Computed values

Crystal	Symmetry	System	Functional	Remark	Result	lab value
Fe3Sn2	R-3m, #166	+3% isotropic strain within the (0001) plane	mBEEF	-	net magnetic moment μ 1.40 μB per atom	Fe3Sn2 (R-3m): net moment = 1.26 μB/atom (roughly, at 5 K, by magnetometry, on a single crystal)
C6H18F2N2Pd	C2/m, #12	-	rVV10	-	volume per atom 7.7 A^3/atom	-
Al2FeIr2MnNb2	P-4m2, #115	-	HSE06	doubtful: the cell isn't fully relaxed	volume per atom 14.1 A^3/atom	-
Br3CF	Pnma, #62	under an applied pressure of 3 GPa	HSE06+D3(BJ)	-	calculated direct band gap 4.699 eV; hole eff. mass (directional harmonic avg.) 2.209 m_e	-